Calculated properties

[HSE06 hybrid DFT] InAsTe3 (P2_1/m): calculated E_g = 0.21 eV
[HSE06+D3] Sb4SiSe7 (P-3m1): calculated E_g = 0.00 eV
[r2SCAN meta-GGA] ScFe3Co8Ga4 (R-3m): calculated E_g = 0.00 eV
[r2SCANh] ordered Mg0.25Zn0.75O (Cm): calculated E_g = 2.74 eV [experiment: Mg0.25Zn0.75O (alloy, P63mc): band gap 3.83 eV (film, optical absorption)]
[HSE06 hybrid DFT] Sr16Sc31InO64 (Cm): calculated E_g = 4.52 eV
[G0W0 with spin-orbit coupling] ordered HgSe0.75S0.25 (P3_221): calculated E_g = 1.72 eV
[DD-RSH-CAM with spin-orbit coupling] zincblende magnesium telluride: calculated E_g = 3.75 eV [experiment: band gap 3.6 eV]
[r2SCAN+U+rVV10] CaMn5I12 (C2/m): calculated E_g = 2.93 eV
[HSE06 hybrid DFT] Sr3Co2O7 (Ccce): calculated E_g = 0.00 eV
[HSE06 hybrid DFT] KDyTe2 (R-3m) (remark: 4f levels left out): calculated E_g = 1.92 eV
[HSE06 hybrid DFT] ordered Ba0.75Sr0.25O (Pm-3m): calculated E_g = 3.47 eV
[DD-r2SCANH with spin-orbit coupling] BiScO4 (Cmmm): calculated E_g = 2.26 eV
[HSE06 hybrid DFT] sodium hexafluoroantimonate (Fm-3m): calculated E_g = 7.74 eV
[r2SCAN+rVV10] K2S3 (Cmc21): calculated E_g = 1.56 eV
[HSE06 hybrid DFT] CuZn2AlS4 (I-42m): calculated E_g = 3.02 eV
[r2SCAN meta-GGA] L12 LaPd3 (Pm-3m), spin-restricted: calculated E_g = 0.00 eV [experiment: LaPd3 (Pm-3m): band gap 0 eV (a metal, no gap)]
[HSE06+D3] Sc2Te5O13 (P-1): calculated E_g = 4.12 eV
[HSE06 hybrid DFT] NaSbTe2 (R-3m): calculated E_g = 1.17 eV [experiment: NaSbTe2 (alloy, Fm-3m): band gap 0.47 eV]
[r2SCAN+rVV10] Tm3O4Cl (Cmcm) (remark: 4f levels left out): calculated E_g = 4.81 eV
[HSE06 hybrid DFT] Ba2Zn2(AsO4)2(TeO3) (P2_1/c): calculated E_g = 5.25 eV
[DD-r2SCANH with spin-orbit coupling] Ba2NF (R-3m): calculated E_g = 2.39 eV
[HSE06 hybrid DFT] InSe (P-3m1): calculated E_g = 0.99 eV [experiment: InSe (phase not stated): band gap 1.32 eV (0 K)]
[HSE06 hybrid DFT] Zn3TeS2 (Cmc2_1): calculated E_g = 2.99 eV
[HSE06 hybrid DFT] CsLiTeO4 (I-4): calculated E_g = 4.91 eV